Simulation summary

Pd₂Co (I4/mmm) was studied in HSE, where its net magnetization equals 0.95 μB/atom.
Within MS0, W₂HfS₈ (P3̄m1) is found to have a calculated smallest valence-to-conduction band gap at the same k-point of 1.051 eV.
Within DFT-LDA, Sn₂InAu₉ (P6̄m2) (ε_biax = +3% in the (0001) plane) is found to have an average DOS within approximately ±0.4 eV of the Fermi level of 0.356 states/eV per atom.
Within r²SCAN, Mo₁₃Nb₃ (Amm2) (ε_biax = -1.6% in the (001) plane) is found to have a cell volume per atom of 15.8 Å³/atom.
Al₆CoGe₂ (P6̄) was studied in DFT-LDA (remark: doubtful: it includes the strain energy of another functional's geometry), where its formation enthalpy equals -0.12 eV per atom.
InTlAg₂Sr₁₂ (Cmmm) was studied in GGA-PBEsol, where its average DOS within approximately ±0.4 eV of the Fermi level equals 0.963 states/eV per atom.
PtSiGe (P4/nmm) was studied in GGA-PBEsol, where its average DOS within approximately ±0.4 eV of the Fermi level equals 0.343 states/eV per atom.
Within optPBE-vdW, C₄H₈I₄Sn (P4̄2₁c) (pressurized to 3 GPa) is found to have a cell volume per atom of 16.5 Å³/atom. Experimentally, C4H8I4Sn (P-421c) at ambient pressure has a volume of 19.25 Å³/atom (298 K, diffraction).
Hg₂Cd₂KAs₃ (R3̄m) was studied in rSCAN, where its average DOS within approximately ±0.2 eV of the Fermi level equals 0.041 states/eV per atom.
PbCsBr₃ (Cmcm) (+2% uniaxial deformation along [100]) was studied in N12, where its calculated smallest valence-to-conduction band gap at the same k-point equals 2.902 eV.
CuAg (P2₁/m) was studied in r²SCAN, where its cell volume per atom equals 14.5 Å³/atom.
Within DFT-LDA, C₆H₁₆O₄P₂ (P1̄) (remark: doubtful: it includes the strain energy of another functional's geometry) is found to have a formation enthalpy of -0.49 eV per atom.
Pd₂USi₂ (I4/mmm) was studied in PBEsol+SOC, where its net magnetization equals 0.00 μB/atom.
Within HSE, Pb₂NiPtO₆ (R3) (remark: doubtful) is found to have a calculated bandgap of 0.55 eV.
Within r2SCAN+rVV10, HfTiZr₂S₈ (P3̄m1) is found to have a formation enthalpy of -1.78 eV per atom.
Within MACE-MPA-0 (machine-learned potential), Sc6HfZr (Pmm2) is found to have a formation enthalpy of 0.00 eV per atom.
Within GGA-PBEsol, Hg₂PdRb₂Cl₈ (C2/m) is found to have a cell volume per atom of 27.5 Å³/atom. In the lab, Hg2PdRb2Cl8 (C2/m) shows a volume of 27.85 Å³/atom (diffraction).
Within PET-OMAD-S (machine-learned potential), In₆AgBa (P4/mmm) is found to have a G_VRH of 15.99 GPa, a polycrystalline Young's modulus (Hill) of 42.75 GPa, a C11 of 59.98 GPa, a C12 of 31.38 GPa, a C13 of 36.63 GPa and a C33 of 64.36 GPa.
CuCoY₄S₂ (Amm2) (ε_biax = +3% in the (001) plane) was studied in r²SCAN, where its cell volume per atom equals 21.9 Å³/atom.
GaNb₂C MAX phase (-1% uniaxial deformation along [0001]) was studied in PET-OMAD-S (machine-learned potential), where its energy relative to the unstrained structure equals 0.866 meV atom⁻¹ and its uniaxial stress (tension positive) equals -1.898 GPa.
Within SevenNet-0 (machine-learned potential), GaNiRu₂Hf₄ (R3̄m) is found to have a cell volume per atom of 17.4 Å³/atom.
WCo (Pm3̄m) was studied in HSE (remark: not the ground state; doubtful: it includes the strain energy of another functional's geometry), where its formation enthalpy equals 0.16 eV per atom.
Ni₉Pt₂Co (P3̄m1) was studied in r²SCAN, where its net magnetization equals 0.81 μB/atom.
ZnBa₃P₂O (P4/mmm) (pressurized to 1.5 GPa) was studied in ωB97X, where its calculated bandgap equals 5.63 eV.
Pt₃CrSe₈ (C2/m) was studied in vdW-DF-cx, where its calculated bandgap equals 0.00 eV.
Within DFT-LDA, Ta2Co2Al (P4/mbm) (-1.5% biaxial strain in the (001) plane) is found to have a cell volume per atom of 13.5 Å³/atom.
C18H8B2N4O4 (P-1) (at 2 GPa) was studied in rVV10 (remark: doubtful: two programs disagree under rVV10), where its me* equals 2.27 mₑ.
Within r²SCAN, RhLiRb₂F₆ (Fm3̄m) is found to have a formation enthalpy of -2.68 eV per atom.
MoNbTi₂Si₄ (Pmmm) was studied in DFT-LDA, where its average DOS within approximately ±0.2 eV of the Fermi level equals 0.542 states/eV per atom.
Within SOGGA, La2Fe3ZnSb4 (P-4m2) is found to have an average DOS within approximately ±0.2 eV of the Fermi level of 0.882 states/eV per atom, a spin polarisation near the Fermi level of -34.50 % and a largest local spin magnetic moment μ_spin of 2.270 μB.
SiC (Pnnm) was studied in HSE, where its calculated smallest valence-to-conduction band gap at the same k-point equals 1.888 eV. When SiC (cubic, F-43m) is measured, the smallest direct gap is 6.0 eV (300 K).
CaCoIn (Pnma) was studied in r2SCAN+rVV10 (remark: doubtful: a missing or small moment may come from starting with too little spin, or none), where its cell volume per atom equals 20.3 Å³/atom.